First-principles data

When LuAl<sub>3</sub>O<sub>6</sub> in R3 (uniaxially strained by -1.6% along [1-100]) is calculated with GGA-PBE, the mean electron mass is 0.38 electron masses.
When HfGeO<sub>4</sub> in P-4m2 is calculated with GGA-PBEsol, the volume is 10.4 Å³ per atom. Experimentally, HfGeO4 (I41/a) has a volume of 10.34 Å³/atom (diffraction).
We ran SevenNet-l3i5+D3(BJ) (machine-learned potential) on ordered Mg<sub>0.5</sub>Cd<sub>0.5</sub>HfO<sub>3</sub> in R3 and found that its bulk modulus is 145 GPa.
When ZrSi5N8 in I-4 is calculated with GFN1-xTB (tight binding) (remark: doubtful: the cell is unstable against strain in DFT), the elastic constant C44 is 74.84 GPa, the Poisson's ratio (Hill average) is 0.361, the longitudinal speed of sound in a polycrystal is 8.598 km/s, the transverse speed of sound in a polycrystal is 4.005 km/s and the elastic Debye temperature is 603.4 K.
When LuSnPBr in R3m is calculated with r²SCAN (remark: doubtful: it includes the strain energy of another functional's geometry), the energy of formation is -0.97 eV per atom.
When ordered In<sub>0.75</sub>Ga<sub>0.25</sub>As<sub>0.25</sub>Sb<sub>0.75</sub> in Pmm2 (under +5.4% shear between [100] and [010]) is calculated with PET-MAD-S 1.6 (machine-learned potential), the energy relative to the unstrained cell is 4.502 meV/atom and the shear stress is 0.843 GPa.
We ran GGA-PBEsol on Y<sub>5</sub>Ni<sub>2</sub>Bi in I4/mcm ((001) plane strained biaxially by -1.2%) (remark: doubtful: the average over energy may be far from the value at the Fermi level itself, and can even change the other way) and found that its density of states within about 0.4 eV of the Fermi level is 1.036 states/eV per atom.
We ran GGA-PBE on NiV<sub>2</sub> in Fm-3m and found that its density is 6.118 g/cm³, its mean distance to the nearest neighbour is 2.419 Å, its lattice constant a is 5.586 Å and its mean distance from the V site to its 4 nearest neighbours is 2.419 Å.
We ran GW (G₀W₀@PBE) on Be<sub>2</sub>YN<sub>2</sub>Cl in P-6m2 (biaxially strained by +1.6% in the (0001) plane, cell otherwise fixed) and found that its calculated smallest direct gap is 3.229 eV.
When CoAg in P-3m1 is calculated with EAM (force field), the lowest optical phonon at the zone centre (negative if imaginary) is 61.65 cm⁻¹.
We ran revPBE on YSc7N8 in P2/m (-3% biaxial strain in the (001) plane) and found that its energy relative to the unstrained cell is 31.16 meV/atom and its mean in-plane stress, positive in tension is -14.47 GPa.
When Cd<sub>7</sub>Se<sub>2</sub>Te<sub>5</sub> in R3m (constrained to the Hg<sub>7</sub>Se<sub>2</sub>Te<sub>5</sub> lattice) is calculated with GGA-PBE (remark: doubtful: the gap is so narrow that the bands may be inverted), the hole mass (harmonic mean over directions) is 0.114 m_e.